Calculated properties

W-Ir-Rh-Al compound W$_2$IrRh$_3$Al$_2$ [Cmmm, #65] by PET-OMAD-S (machine-learned potential) => volume 14 Å³/atom
C$_{18}$H$_{18}$Cl$_2$N$_2$O$_2$ [P-1, #2], biaxially strained by -1% in the (010) plane by r²SCAN+D3(BJ) => volume 10 Å³/atom; vs experiment: unstrained C18H18Cl2N2O2 (P-1): volume 10.47 Å³/atom (295 K, diffraction)
Ga5AlN3As3 [P3m1] by PBEsol => volume 16 Å³/atom
titanium tungsten nickel silicide TiWNi$_2$Si$_2$ [P2$_1$/m, #11], at 7.5 GPa by r2SCAN => volume 12 Å³/atom
Hf5WCo4 [P4/mmm] by r2SCAN => volume 16 Å³/atom
rock salt neptunium antimonide by r2SCAN => volume 31 Å³/atom; vs experiment: volume 30.58 Å³/atom (diffraction)
C2 Nb1 Si1 [R3m, #160] by rSCAN => volume 12 Å³/atom
Nb6V5Ni [Immm] by HISS => volume 15 Å³/atom
Ag-Au compound AgAu [Pmma, #51] by r²SCAN-L => volume 18 Å³/atom
Sr-Pt-Hg compound Sr$_2$PtHg [R3m, #160] by PET-MAD-S 1.6 (machine-learned potential) => volume 36 Å³/atom
Al1 Ga1 Mg1 S1 Se2 Te1 [P1, #1] by PET-OMAD-S+D3(BJ) (machine-learned potential) => volume 25 Å³/atom
Cu2 In2 Ni1 Pd1 Zr2 [P-4m2, #115] by r2SCAN => volume 16 Å³/atom
Ag1 As2 Te2 Y3 [P-4m2, #115] by optPBE-vdW => volume 32 Å³/atom
magnesium aluminum tin oxide MgAl$_2$SnO$_6$ [P-3m1, #164], at 6 GPa by SCAN+rVV10 => volume 10 Å³/atom
zinc tin phosphide ZnSnP$_{14}$ [Pnma, #62], uniaxial strain ∥ [010]: -3% by PBEsol => volume 19 Å³/atom
C$_9$H$_6$FeO$_8$ [P-1, #2] by rVV10 => volume 11 Å³/atom; vs experiment: volume 11.81 Å³/atom (100 K, diffraction)
indium aluminum phosphide InAl$_6$P$_7$ [R3m, #160], uniaxial strain ∥ [11-20]: +2% by r2SCAN => volume 21 Å³/atom
scandium indium aluminum nitride Sc$_2$In$_3$AlN$_6$ [P3m1, #156], biaxially strained by +2.4% in the (0001) plane by PET-MAD-S 1.6 (machine-learned potential) => volume 12 Å³/atom
V-Pd-Pt compound V$_3$Pd$_2$Pt [P4/mmm, #123], uniaxial strain ∥ [110]: +1.6% by PBEsol => volume 14 Å³/atom
gold copper germanide Au$_2$CuGe$_4$ [R-3m, #166] by r2SCAN => volume 19 Å³/atom
Ta5NbMo6 [Immm], -1.5% biaxial strain in the (100) plane by MACE-MPA-0 (machine-learned potential) => volume 17 Å³/atom
As3 Mg2 P1 [Cmc2$_1$, #36] by PET-MAD-S 1.6 (machine-learned potential) => volume 24 Å³/atom
Ta-Rh compound TaRh [Pnma, #62] by r2SCAN => volume 16 Å³/atom
zirconium manganese silicide Zr$_2$MnSi$_2$ [C2/m, #12] by r²SCAN+rVV10 => volume 16 Å³/atom
Cs1 Na2 O1 Se3 Ta1 [Cm, #8] by HSE06 => volume 30 Å³/atom
Cd6 S1 Se5 [P-62m, #189] by MACE-MPA-0 (machine-learned potential) => volume 23 Å³/atom
TiCo5 [Cm], -0.75% biaxial strain in the (010) plane by PBEsol => volume 11 Å³/atom
Hg2 S5 Se2 Zn5 [R3m, #160], biaxially strained by +0.8% in the (0001) plane by HSE06 => volume 23 Å³/atom
Fe-Pd-Pt-Ni compound Fe$_2$Pd$_3$Pt$_2$Ni [Pmm2, #25] by EAM (force field) => volume 13 Å³/atom
Hf4 Ir4 Mo3 W1 Zr4 [P-43m, #215], biaxially strained by +1.5% in the (001) plane by PET-MAD-S 1.6 (machine-learned potential) => volume 18 Å³/atom
KTlBa2Br6 [R3] by HSE06 => volume 44 Å³/atom
θ-Al$_2$Cu, uniaxial strain ∥ [100]: -0.75% by r2SCAN => volume 14 Å³/atom; vs experiment: unstrained Al2Cu (I4/mcm): volume 14.96 Å³/atom (diffraction)